Calculated properties

HSE run on Sr2Rh3Zn (R-3m) finished: calculated energy band gap = 0.00 eV
r²SCAN run on BeOsPb (I4mm) finished: calculated energy band gap = 0.00 eV
HSE run on InBiO4 (Cmmm) finished: calculated energy band gap = 0.97 eV
HSE run on Ga4AlAs3N2 (C2), at 8 GPa finished: calculated energy band gap = 1.60 eV
r2SCAN+D3(BJ) run on CO2 (Pa-3), pressure: 4 GPa finished: calculated energy band gap = 7.88 eV
B3PW91 run on GaAl2N3 (P-3m1), at 8 GPa finished: calculated energy band gap = 4.88 eV [experimental value: GaAl2N3 (alloy, P63mc): band gap = 4.87 eV (film, optical transmittance and reflectance)]
B3LYP run on argutite (GeO2), shear strain of +4.5% between the [001] and [110] directions finished: calculated energy band gap = 3.64 eV [experimental value: unstrained GeO2 (rutile, P42/mnm): band gap = 4.68 eV]
r²SCAN run on WO3 (P4/nmm), -1.2% biaxial strain in the (100) plane finished: calculated energy band gap = 0.94 eV [experimental value: unstrained WO3 (phase not stated): band gap = 2.6 eV (direct)]
HSE run on Au2HgTe2 (Pmmn) finished: calculated energy band gap = 0.00 eV
HSE06+D3(BJ) run on Sb4Se2S (R-3m), pressure: 1.5 GPa finished: calculated energy band gap = 0.00 eV
evGW@r2SCAN run on CsRb2YI6 (R3) finished: calculated energy band gap = 6.71 eV
B1WC run on TiRuAl2 (F-43m), pressure: 4 GPa finished: calculated energy band gap = 1.23 eV
r2SCAN-L run on Pt2Pd3 (I4/mmm), +1.5% isotropic strain within the (110) plane finished: calculated energy band gap = 0.00 eV
CAM-B3LYP run on BaAg2GeSSe3 (P1), under uniaxial strain of -2% in the [100] direction finished: calculated energy band gap = 3.75 eV
HSE run on YLuTa2O8 (C2) finished: calculated energy band gap = 5.74 eV
GGA-PBEsol run on wurtzite-stannite MgCu2SiS4, +0.5% isotropic strain within the (001) plane finished: calculated energy band gap = 1.70 eV [experimental value: unstrained MgCu2SiS4 (orthorhombic, Pmn21): band gap = 3.2 eV]